{"formula": "Ni3Sb2Sn2", "sg": "C2/m, #12", "xc": "SevenNet-l3i5 (machine-learned potential)", "energy of formation [eV/atom]": -0.20}
{"formula": "cesium calcium chloride (CsCaCl3)", "sg": "Cmmm, #65", "case": "neutral Ca vacancy defect, (110) biaxial strain ε = -1.5% (indexed on the ordered crystal's axes), 30 atoms per cell, elemental reference states", "xc": "DFT (PBE)", "defect formation energy [eV]": 9.71}
{"formula": "MoReS6W", "sg": "Cm, #8", "case": "nanosheet, number of layers: 2", "xc": "optB88-vdW", "work function [eV]": 4.46}
{"formula": "Mo5Ta", "sg": "Cmmm, #65", "case": "(010)-oriented surface, 13.5-Å-thick slab", "xc": "MACE-MPA-0 (machine-learned potential)", "surface energy [J/m2]": 2.92}
{"formula": "cubic cadmium fluoride", "case": "(111)-oriented surface, 15.8-Å-thick slab", "xc": "RPBE", "remark": "doubtful: it includes the strain energy of another functional's geometry", "surface energy [J/m2]": 0.15}
{"formula": "GaVSe4", "sg": "I-4", "xc": "DFT (PBEsol)", "remark": "doubtful", "shear modulus (Hill average) [GPa]": 12.95, "Young's modulus (Hill average) [GPa]": 32.12, "elastic constant C11 [GPa]": 32.67, "elastic constant C12 [GPa]": 7.82, "elastic constant C13 [GPa]": 16.90, "elastic constant C33 [GPa]": 43.94}
{"formula": "GaO3Y", "sg": "R32, #155", "xc": "DFT (PBEsol)", "static permittivity": 18.9}
{"formula": "ZnSe", "case": "(10-10) film, about 10 Å thick, with O for the outermost Se", "xc": "HSE06 hybrid DFT", "calculated smallest direct gap [eV]": 2.163}
{"formula": "magnesium silicon nitride (MgSiN2)", "sg": "R-3m, #166", "xc": "r²SCAN+rVV10", "calculated smallest direct gap [eV]": 6.019, "measured": "MgSiN2 (Pna21): smallest direct gap = 6.35 eV (film, optical transmittance)"}
{"formula": "epsilon-dititanium nitride", "xc": "RPBE", "density of states within about 0.2 eV of the Fermi level [states/eV per atom]": 0.513}
{"formula": "FeIr2Ni4Ge", "sg": "Pmmm", "case": "Cu substituting for Ni, under -0.5% of biaxial strain in the (100) plane (on the ordered crystal's own axes), 25% Cu", "xc": "DFT (PBE)", "density of states within about 0.4 eV of the Fermi level [states/eV per atom]": 0.828, "spin polarisation near the Fermi level [%]": -20.14, "net spin moment of the cell [μB]": 4.906, "largest spin moment on one atom [μB]": 2.884}
{"formula": "Ti2SiGe", "sg": "P2/m", "xc": "DFT (PBE)", "density of states within about 0.4 eV of the Fermi level [states/eV per atom]": 0.653}
{"formula": "N3NbZr2", "sg": "P-3m1, #164", "xc": "DFT (PBEsol)", "remark": "doubtful: it includes the strain energy of another functional's geometry", "energy of formation [eV/atom]": -1.92}
{"formula": "Ta2HfSi6", "sg": "C222", "case": "(001) surface, 6.6 Å film", "xc": "DFT (PBE)", "work function [eV]": 4.22}
{"formula": "sodium ferrite (NaFeO2)", "sg": "R-3m, #166", "case": "(11-20)-oriented surface, 4.3-Å-thick slab", "xc": "WC", "net moment [μB/atom]": 0.75}
{"formula": "MnNi2", "sg": "I4/mmm", "case": "(110) surface, 5.6 Å film", "xc": "MEAM (force field)", "surface energy [J/m2]": 1.82}